Calculations on β-HgS with PET-OMAD-S (machine-learned potential) yield a volume of 25.3 Å³ per atom. When it is measured, the volume is 25.05 Å³/atom (diffraction).
Calculations on CrB-type NbB with DFT (PBEsol) yield a resistivity at 300 K of 8.9 μΩ cm. Experiment gives NbB (Cmcm) a resistivity of 64.5 μΩ cm (CrB type, ceramic, hot-pressed).
Calculations on Al1 Ga1 O3 (space group No. 160) (ε$_{biax}$ = -1% in the (0001) plane) with PBE+D3(BJ) yield a shear modulus (Hill average) of 48.17 GPa, a Young's modulus (Hill average) of 125.6 GPa, an elastic constant C11 of 295.4 GPa, an elastic constant C12 of 158.6 GPa and an elastic constant C13 of 64.77 GPa.
Calculations on Rb (space group No. 139) with SevenNet-0 (machine-learned potential) (remark: doubtful: the result may have an error that comes from the set-up or the analysis) yield an energy relative to the bcc structure of 0.00 meV/atom.